DFT results

Sr2CrPt3As4 in P-4m2 by DFT-r2SCAN -> plasma frequency 2.64 eV, rms Fermi velocity 4.44 ×10⁵ m/s, resistivity times mean free path 34.5 ×10⁻¹⁶ Ω m², lowest plasma frequency 1.91 eV, highest plasma frequency 2.94 eV, resistivity times mean free path along best axis 27.9 ×10⁻¹⁶ Ω m²
W2Zn9Ga3 in P-3m1 by DFT-r2SCAN -> states at the Fermi level per eV per atom of its element (W 5d) 0.47, states at the Fermi level per eV per atom of its element (Zn 3d) 0.007, states at the Fermi level per eV per atom of its element (Ga 4s) 0.023, states at the Fermi level per eV per atom of its element (Ga 4p) 0.29
TiIrPdAl in F-43m by DFT-r2SCAN -> reflectance (450 nm) 39 %, reflectance (550 nm) 43 %, reflectance (633 nm) 38 %, reflectance (650 nm) 39 %
RbPb2NpCl8 in Pmmm by r2SCAN+rVV10 -> energy above hull 54 meV/atom, cohesive energy 3.79 eV/atom, density 4.92 g/cm³, formation energy with spin-orbit coupling -1.842 eV/atom
HfO2 in P42/nmc by GW (G0W0 from r2SCAN) -> calculated least direct gap 6.88 eV, quasiparticle weight at valence top 0.78, quasiparticle weight at conduction bottom 0.83, calculated band gap with spin-orbit coupling 6.80 eV, calculated least direct gap with spin-orbit coupling 6.88 eV; vs experiment: HfO2 (monoclinic, P21/c): smallest direct gap 5.61 eV (powder, 300 K, diffuse reflectance); HfO2 (phase not stated): band gap 5.8 eV
La3Sc2Se7 in C2/m by r2SCAN+rVV10 -> bulk modulus 67 GPa
NaRuF6 in R-3 by DFT-r2SCAN -> electrons per atom (filled shells, Ru 4d) 5.2, band centre from the valence band top (filled shells, Ru 4d) -4.19 eV, electrons per atom (filled shells, F 2p) 5.5, band centre from the valence band top (filled shells, F 2p) -2.89 eV
AgMgTe2 in Amm2 by r2SCAN+rVV10 -> electrons per atom (filled shells, Ag 4d) 9.8, band centre from the Fermi level (filled shells, Ag 4d) -4.31 eV, electrons per atom (filled shells, Te 5s) 1.9, band centre from the Fermi level (filled shells, Te 5s) -10.91 eV, electrons per atom (filled shells, Te 5p) 4.9, band centre from the Fermi level (filled shells, Te 5p) -2.33 eV
Zr3Tc2Al in P4/mmm by DFT-r2SCAN -> nearest neighbours (Zr–Tc) 2.80 Å, nearest neighbours (Zr–Al) 2.93 Å
Rb2TlPuCl6 in P21/c by r2SCAN+U -> formation energy -2.14 eV per atom
Cs2AcBiS4 in P2/m by DFT-HSE06 -> calculated least direct gap 2.87 eV, calculated band gap with spin-orbit coupling 2.04 eV, calculated least direct gap with spin-orbit coupling 2.36 eV
Ba2InAl in Imm2 by DFT-r2SCAN -> colour CIELAB (L*) 75, colour CIELAB (a*) 1, colour CIELAB (b*) 3, colour CIELAB (C*) 3